First-principles data

crystal, space group, theory, calculated VBM–CBM gap [eV], measured
SnPt3SSe7, P3m1, PBE+D3(BJ), 0.00, -
cubic perovskite PbSnO3, Pm-3m, GW (G₀W₀@PBE), 2.64, "PbSnO3 (Fd-3m): band gap 2.8 eV (powder, UV-vis diffuse reflectance)"